DFT results

1. GdInN2 in R-3m, +1% biaxial strain in the (0001) plane: PET-OMat-S (machine-learned potential) energy difference ΔE with respect to the unstrained lattice 2.707 meV per atom, mean biaxial stress (tension positive) 3.009 GPa
2. Be4Se3S in P-43m, #215, ε_biax = -3% in the (111) plane, all other strains zero: DFT (PBE) low-frequency dielectric constant 7.5
3. stage-1 rubidium graphite, -1.2% strain applied along the [010] axis: r2SCAN meta-GGA maximum first-shell Rb–neighbour separation r_max 3.189 Å, mean transverse strain ε_trans 0.158 %
4. Sn2SSe in Pmn21, #31: rVV10 lowest Γ-point phonon frequency excluding acoustic modes (imaginary reported as negative) 32.05 cm^-1
5. La3Ti2N3O4 in I-4m2, #119: DFT-LDA calculated VBM–CBM gap 0.86 eV
6. SnGe3 in P-4m2, #115, under biaxial strain of +2% in the (100) plane: GFN1-xTB (tight binding) (remark: without LO-TO splitting) highest optical phonon frequency at Γ 223 cm^-1
7. K2MoCl6 (potassium hexachloromolybdate(IV)) in Fm-3m, #225: MACE-MPA-0 (machine-learned potential) atomic volume 29.2 Å³/atom; vs observed: volume 26.55 Å³/atom (diffraction)
8. AlTa2IrCo8 in Cm: PET-OMat-S (machine-learned potential) modulus of rigidity (Hill average) 98.00 GPa, E_Hill 249.9 GPa